We ran r2SCAN on Li11Sr2N5 (space group Cmmm) and found that its theoretical bandgap energy is 1.23 eV.

Experimentally, Cd(OH)2 (P-3m1) has a band gap of 4.45 eV (nanostructure, 40 nm, optical absorption). When Cd(OH)2 (space group P-3m1) (start: HSE06) is calculated with GW (G₀W₀@HSE06), the theoretical bandgap energy is 4.72 eV.

We ran HSE06 on Ba2ZnO2Te (space group P4/mmm) and found that its theoretical bandgap energy is 0.94 eV.

When TiVAlN (space group P-3m1, no. 164) is calculated with r2SCAN, the theoretical bandgap energy is 0.00 eV.

We ran HSE06 on PaSe2Cl (space group Pm) and found that its theoretical bandgap energy is 1.16 eV.

When LiBi3O4Cl2 (space group Amm2) is calculated with r2SCANh, the theoretical bandgap energy is 3.68 eV.

When Cs3ScCl6 (space group P21/c, no. 14) (start: r²SCAN) is calculated with GW (G₀W₀@r2SCAN), the theoretical bandgap energy is 7.72 eV.

We ran HSE06 on NaBiSe2 (space group R-3m, no. 166) and found that its theoretical bandgap energy is 1.70 eV.

Experimentally, TiS2 (C6 (CdI2 type), P-3m1) has an optical gap of 0.7 eV (298 K, near-stoichiometric, slightly Ti-rich). When TiS2 (space group Pnnm) is calculated with PBE, the theoretical bandgap energy is 0.00 eV.

When rorisite (CaClF) is calculated with DD-r2SCANH, the theoretical bandgap energy is 9.22 eV.

When KHSO4 (space group P21, no. 4) is calculated with r2SCAN+rVV10, the theoretical bandgap energy is 6.39 eV.

When K3Bi (space group P63/m, no. 176) is calculated with r2SCAN+rVV10, the theoretical bandgap energy is 0.00 eV.

When cubic perovskite BaRuO3 is calculated with r2SCAN+rVV10, the theoretical bandgap energy is 0.00 eV.

When Ba3Lu2W2O12 (space group P-4m2, no. 115) is calculated with r2SCAN, the theoretical bandgap energy is 2.97 eV.

We ran PBE on MgIn3 (space group Pmmn) and found that its theoretical bandgap energy is 0.00 eV.

When CsAu2P (space group P4/nmm, no. 129) is calculated with HSE06, the theoretical bandgap energy is 0.61 eV.